Crystal	Symmetry	Case	lab value	Theory	Remark	Result
POF	P2₁	uniaxial strain ε = +3.6% along [001]	-	r2SCAN+D3(BJ)	-	CBM effective mass 2.07 m₀
Na2CO3	P63/mmc	-1% biaxial strain in the (0001) plane	-	DFT-PBEsol	-	elastic strain energy 1.013 meV per atom; mean in-plane normal stress in the tension-positive convention -1.321 GPa
Fe₂PtAgNi₄	P4/mmm	-	-	mBEEF	-	magnetic moment per atom 1.23 Bohr magnetons per atom
MnB₄	Immm	-	-	r2SCAN+SOC	-	magnetic moment per atom 0.13 Bohr magnetons per atom
Li₂CuTaS₄	Pc	-	-	PET-MAD-S 1.6 (machine-learned potential)	-	GH 16.21 GPa; Young's modulus (Voigt–Reuss–Hill average) 43.17 GPa; Hill-averaged Poisson ratio 0.331; polycrystalline longitudinal sound velocity 4.065 km s⁻¹; shear sound speed (polycrystalline) 2.042 km s⁻¹; Debye temperature derived from elastic moduli 248.6 K
BaRh3Sn2	P6/mmm	-3% biaxial strain in the (11-20) plane, other dimensions held	-	DFT (LDA)	-	average DOS within approximately ±0.2 eV of the Fermi level 0.314 states/eV per atom
Heusler TiFe₂Sn	-	-	-	DFT (LDA)	-	average DOS within approximately ±0.2 eV of the Fermi level 0.261 states/eV per atom; mean Fermi velocity ⟨vF⟩ 1.661 10⁵ m/s; GH 119.1 GPa; Young's modulus (Voigt–Reuss–Hill average) 303.1 GPa; elastic stiffness constant C11 382.0 GPa; elastic stiffness constant C12 142.4 GPa
TiFeGe	P63/mmc	-	-	PBEsol+DMFT	-	maximum dynamically screened moment of a d shell in the paramagnetic state 0.444 μ_B; max. d-shell μ_inst 1.781 μ_B; quasiparticle mass enhancement factor m*/mb 1.475
FeRuO4	Imm2	-	-	CHGNet 0.3.0 (machine-learned potential)	-	volume per atom 10.8 A^3/atom
Fe₂Co₂Pd₄As₃P	Fmm2	shear strain of +3.6% between the [010] and [001] directions	-	DFT-HSE06	-	average DOS within approximately ±0.4 eV of the Fermi level 0.395 states/eV per atom; elastic strain energy 2.109 meV per atom; shear stress τ 1.398 GPa
Ti₂IrGa₃	R3̄m	-	-	DFT-HSE06	-	average DOS within approximately ±0.2 eV of the Fermi level 0.408 states/eV per atom
LN-type ZnTiO₃	-	uniaxial strain ε = +1.2% along [0001]	unstrained ZnTiO3 (R-3): band gap 3.1 eV	revTPSS	-	computed band gap 3.07 eV
CoPtPd₂Si₅	P3m1	uniaxial strain ε = +3% along [0001]	-	DFT-PBEsol	doubtful	elastic strain energy 4.771 meV per atom
ScZnIn₂	P4/mmm	-	-	MACE-MPA-0 (machine-learned potential)	without LO-TO splitting	top zone-centre optical mode 213 cm-1
HgMg₇S₆Se₂	P3m1	-	-	DFT-PBEsol	-	E_form -1.20 eV atom⁻¹
Sr₂Rh₂Pd	Immm	-	-	PET-OMat-S (machine-learned potential)	-	bulk modulus 72 GPa
VRuGa	P6₃/mmc	same cell size and shape as VNiGa	-	DFT-PBEsol	-	average DOS within approximately ±0.2 eV of the Fermi level 0.612 states/eV per atom; GH 75.32 GPa; Young's modulus (Voigt–Reuss–Hill average) 209.2 GPa; elastic stiffness constant C11 535.7 GPa; elastic stiffness constant C12 333.1 GPa; elastic stiffness constant C13 153.9 GPa
delafossite ScCuO₂	R3̄m	+1.5% equibiaxial strain in (0001)	unstrained ScCuO2 (3-layer polytype, R-3m): optical gap 3.88 eV (powder, UV-vis absorption spectra)	GW (G₀W₀@r2SCAN)	-	computed band gap 3.40 eV
β-oxygen (O)	-	-	-	TM	-	magnetic moment per atom 1.00 Bohr magnetons per atom
HfTa₂Te₆	C2/m	under 2 GPa	-	rev-vdW-DF2	-	average DOS within approximately ±0.2 eV of the Fermi level 0.549 states/eV per atom
Mg₂ZnCdSeTe₃	Pm	-	-	MACE-MPA-0 (machine-learned potential)	-	volume per atom 32.1 A^3/atom
SnGe₃	I4̄2d	-	-	DFT-PBEsol	-	volume per atom 25.5 A^3/atom
Mg₂TiO₄	Imma	-2.4% equibiaxial strain in (010)	-	r2SCAN0	-	computed min. direct gap 6.173 eV
CaMnO3	Pm-3m	-	CaMnO3 (Pnma): formation enthalpy -1238 kJ/mol (powder)	DFT-HSE06	not the ground state	E_form -2.23 eV atom⁻¹
HfScRu	Pmmm	uniaxial strain ε = +0.75% along [010]	-	DFT-PBEsol	-	computed band gap 0.00 eV
K2NiF4-type Ca₂GeO₄	-	+1.5% equibiaxial strain in (001)	-	DFT-HSE06	-	computed band gap 4.90 eV
Au₃Ni₄Si	P4/mmm	under 9 GPa	-	DFT-r2SCAN	-	average DOS within approximately ±0.2 eV of the Fermi level 0.798 states/eV per atom
RuO₄	C2/c	-1% equibiaxial strain in (001)	-	rev-vdW-DF2	doubtful	directionally averaged hole effective mass (harmonic mean) 4.411 m₀
Pb3SnS4	Cmmm	-	-	DFT-HSE06	-	E − E(C2/m order, 42% unlike pairs) 0.490 meV per atom
Ti₂W₅	Fmmm	-	-	PET-OMat-S (machine-learned potential)	without LO-TO splitting	top zone-centre optical mode 223 cm-1
NbMoCr₃C₂	Cm	uniaxial strain ε = -1% along [001]	-	DFT-PBEsol	doubtful: the average over energy may be far from the value at the Fermi level itself, and can even change the other way	average DOS within approximately ±0.2 eV of the Fermi level 0.637 states/eV per atom
PbCd2STe2	Imm2	-	-	DD-PBE0	-	computed band gap 1.63 eV